Computed values

[DFT (PBEsol)] CuHfSn (P63mc), on the lattice of CuTiSn: resistivity at 300 K = 30.8 μΩ cm
[DFT (r2SCAN)] antifluorite Rh2As: resistivity at 300 K = 4.5 μΩ cm
[DFT (r2SCAN)] IrPtNi2Ge2 (P4mm): resistivity at 300 K = 35.6 μΩ cm
[DFT (PBEsol)] Rh5Ru (P4/mmm): resistivity at 300 K = 7.0 μΩ cm
[DFT (r2SCAN)] YAgSi (P63mc) (remark: doubtful): resistivity at 300 K = 49.5 μΩ cm
[DFT (PBEsol)] Heusler ScPd2Sn (Fm-3m), +1% uniaxial strain along [001]: resistivity at 300 K = 52.7 μΩ cm [expt.: unstrained ScPd2Sn (Fm-3m): resistivity = 86.38 μΩ cm (polycrystal, 300 K, ac van der Pauw four-probe)]
[DFT (r2SCAN)] Hf4SeS (P-6m2): resistivity at 300 K = 64.1 μΩ cm
[DFT (r2SCAN)] La2Al3Ga (Pmm2): resistivity at 300 K = 42.5 μΩ cm